{"formula": "CuZnF3", "sg": "Cmcm", "case": "at 16 GPa", "xc": "PBE", "lattice constant a [Å]": 3.054, "lattice constant b [Å]": 9.126, "lattice constant c [Å]": 7.268, "density [g/cm³]": 6.096, "mean distance to the nearest neighbour [Å]": 2.049, "mean distance from the Cu site to its 6 nearest neighbours [Å]": 2.216}
{"formula": "Si3C2Ge", "sg": "P3m1", "xc": "r²SCAN", "formation energy [eV per atom]": 0.1}
{"formula": "PbCdS₂", "sg": "P4̄m2, no. 115", "case": "using the CdHgS₂ cell parameters", "xc": "LDA", "lowest optical phonon at the zone centre (negative if imaginary) [cm⁻¹]": -60.06}
{"formula": "WTiO₅", "sg": "Amm2, no. 38", "xc": "PBEsol", "longest distance from W to its first shell of neighbours [Å]": 2.003}
{"formula": "platinum disulfide", "sg": "P3̄m1, no. 164", "xc": "LDA", "volume [Å³ per atom]": 16, "observed": "volume 18.26 Å³/atom (diffraction)"}
{"formula": "MgCd4O5", "sg": "Cm", "case": "at 10 GPa", "xc": "PBEsol", "remark": "doubtful: the gap is so narrow that the bands may be crossed or inverted", "theoretical smallest direct gap [eV]": 0.097}
{"formula": "rock-salt PbSe", "sg": "Fm-3m", "xc": "LDA", "shear modulus (Hill average) [GPa]": 32.33, "Young's modulus (Hill average) [GPa]": 81.96, "elastic constant C11 [GPa]": 152.7, "elastic constant C12 [GPa]": 11.84, "elastic constant C44 [GPa]": 18.02, "Poisson's ratio (Hill average)": 0.268, "observed": "shear modulus 25.3 GPa (300 K, ultrasonic pulse-echo), Young's modulus 65.2 GPa (300 K, ultrasonic pulse-echo), C11 124 GPa (cubic), C12 19.3 GPa (rock salt, 298 K), C44 16 GPa (cubic), Poisson's ratio 0.29 (300 K, from measured sound speeds, ultrasonic pulse-echo)"}
{"formula": "Al₂In₃As₄P", "sg": "R3m, no. 160", "xc": "PBE+D3", "hole mass (harmonic mean over directions) [m_e]": 0.089}
{"formula": "MoNb₃Ta₂C₆", "sg": "P3m1, no. 156", "xc": "r²SCAN", "remark": "doubtful: it includes the strain energy of another functional's geometry", "formation energy [eV per atom]": -0.6}
{"formula": "TiBi2S6", "sg": "Fdd2", "case": "-0.75% biaxial strain in the (001) plane", "xc": "PW91", "theoretical smallest direct gap [eV]": 1.116}
{"formula": "MoTi₄N₅", "sg": "P6̄m2, no. 187", "xc": "revPBE", "density of states within about 0.2 eV of the Fermi level [states/eV per atom]": 0.791}
{"formula": "SnSi₃", "sg": "R3̄m, no. 166", "xc": "GFN1-xTB (tight binding)", "remark": "without LO-TO splitting", "highest zone-center phonon [cm⁻¹]": 544}
{"formula": "NaCl-type sodium bromide", "case": "under 8 GPa pressure", "xc": "PBEsol", "static dielectric constant": 5, "observed": "NaBr (Fm-3m) at ambient pressure: static permittivity 5.99 (bulk)"}
{"formula": "Pb₄CoDy₂", "sg": "P4/nmm, no. 129", "xc": "PBE", "volume [Å³ per atom]": 27}
{"formula": "Ba3MgNb2O9", "sg": "P-3m1", "xc": "revPBE", "formation energy [eV per atom]": -2.8}
{"formula": "Hg₃S₂Se", "sg": "P3m1, no. 156", "xc": "PET-OMAD-S (machine-learned potential)", "bulk modulus [GPa]": 54}
{"formula": "Pb4S2SeTe", "sg": "Pm", "xc": "LDA", "remark": "doubtful", "electron effective mass [electron masses]": 1.03}
{"formula": "Ag2In2SSe3", "sg": "C2", "case": "-2.25% uniaxial strain along [100]", "xc": "PBE", "volume [Å³ per atom]": 28}
{"formula": "L12 AlCu₃", "sg": "Pm3̄m, no. 221", "xc": "PBEsol", "density of states within about 0.2 eV of the Fermi level [states/eV per atom]": 0.306, "mean Fermi velocity [10⁵ m/s]": 10.22, "energy relative to the Pmmm structure [meV/atom]": -37.98}
{"formula": "Ga₂AlInS₆", "sg": "Cm, no. 8", "case": "+1.5% strain along the [010] axis, no transverse cell relaxation", "xc": "HSE06@PBE", "theoretical smallest direct gap [eV]": 2.443}
{"formula": "TiS2", "case": "sheet, on the lattice of TiSe2", "xc": "RPBE", "remark": "doubtful", "lowest optical phonon at the zone centre (negative if imaginary) [cm⁻¹]": 25.87}
{"formula": "SnSb", "sg": "P6/mmm", "case": "at 3 GPa", "xc": "PBEsol+D3(BJ)+SOC", "density of states within about 0.2 eV of the Fermi level [states/eV per atom]": 0.504, "mean Fermi velocity [10⁵ m/s]": 13.35}
{"formula": "SnO", "sg": "F-43m", "xc": "rev-vdW-DF2", "energy relative to the Cmc21 structure [meV/atom]": 361.4}
{"formula": "TiO2", "sg": "P3221", "xc": "rev-vdW-DF2", "volume [Å³ per atom]": 17, "observed": "TiO2 (P42/mnm): volume 10.41 Å³/atom (diffraction)"}